| crystal | symmetry | theory | rigidity modulus μ of the isotropic aggregate [GPa] | aggregate Young's modulus [GPa] | polycrystalline Poisson's ratio ν | second-order elastic constant C11 [GPa] | second-order elastic constant C12 [GPa] | second-order elastic constant C13 [GPa] | lab value |
|---|---|---|---|---|---|---|---|---|---|
| fcc calcium metal | - | revPBE+D3 | 8.23 | 21.4 | 0.297 | 22.5 | 15.0 | 15.0 | shear modulus 7.85 GPa (348 K), Young's modulus 20.6 GPa, Poisson's ratio 0.31 (fcc, polycrystal, derived from measured elastic moduli), C11 27 GPa, C12 16 GPa (single crystal) |
| hexagonal tungsten monocarbide | P-6m2 | OFR2 | 285 | 690 | 0.211 | 714 | 240 | 183 | shear modulus 270 GPa (298 K), Young's modulus 720 GPa (hexagonal), Poisson's ratio 0.22 (hexagonal), C11 720 GPa (single crystal), C12 254 GPa (single crystal, ultrasonic pulse-echo), C13 267 GPa (single crystal) |
| nickel(II) chromite | Fd-3m | LAK | 69.0 | 185 | 0.338 | 256 | 156 | 156 | C11 252 GPa (spinel), C12 140 GPa (spinel) |
| diiron arsenide | P4/nmm | r²SCAN+D3 | 31.9 | 87.2 | 0.369 | 149 | 77.2 | 88.3 | - |
| C54 TiSi2 | Fddd | MS2 | 120 | 285 | 0.185 | 330 | 26.8 | 86.6 | shear modulus 115 GPa, Young's modulus 255.6 GPa (ceramic, 293 K, hot pressed, grain size 20-30 um), Poisson's ratio 0.24 |
| monoclinic zirconium(IV) oxide | P21/c | r²SCAN+D4 | 92.6 | 237 | 0.281 | 314 | 175 | 79.7 | shear modulus 96.3 GPa (monoclinic, polycrystal, 298 K), Young's modulus 253 GPa (α), Poisson's ratio 0.3 (monoclinic, ceramic) |
| lithium strontium hexafluoroaluminate (LiSAF) | - | vdW-DF2 | 30.3 | 78.0 | 0.285 | 98.7 | 36.6 | 44.3 | Young's modulus 109 GPa (trigonal, 300 K) |
| half-Heusler zirconium nickel stannide | - | optB88-vdW | 71.9 | 181 | 0.256 | 233 | 68.8 | 68.8 | shear modulus 85 GPa (half-Heusler, isotropic polycrystal, printed as c44, RUS), Young's modulus 214 GPa (half-Heusler, polycrystal, PECS sintered, RUS), Poisson's ratio 0.249 (half-Heusler, polycrystal, RUS) |